Calculated properties

formula	space group	system	functional	result	measured
hexagonal La₂O₃	P-3m1, no. 164	-	r2SCAN+U	K_0 122 GPa	bulk modulus = 113 GPa (powder, high-pressure equation of state)
MgNi₃Si₂	P6₃/mmc, no. 194	-	r2SCAN	density ρ 5.80 g cm⁻³; E_hull (compound itself excluded from the hull) 24 meV/atom; cohesive energy E_c 4.64 eV per atom; density of states at the Fermi level 0.40 per eV per atom	-
Ba₂SiSe₃S	P2₁/m, no. 11	-	HSE06	calculated smallest valence-to-conduction band separation at the same k-point 3.38 eV	-
Ta₂VO₆	P4₂/mnm, no. 136	-	r2SCAN+U	largest atomic magnetic moment 2.15 μ_B; μ_0M_s 0.00 T; magnetic energy difference ΔE = E_other − E_FM (lowest-energy other order) -10 meV per magnetic atom	-
Cu2MoO4	Fddd	-	r2SCAN+U+rVV10	magnetic moment per atom 0.00 μ_B/atom	-
ordered Mg₀.₈Zn₀.₂Se	R3m, no. 160	-	r2SCANh	volume per atom 25.5 Å3/atom	-
tetragonal WSi2	I4/mmm	(110) surface	r2SCAN	work function 4.22 eV	WSi2 (I4/mmm): work function = 4.7 eV (300 K)
AlZr₄N₃	Pm-3m, no. 221	-	r2SCAN	K_0 182 GPa	-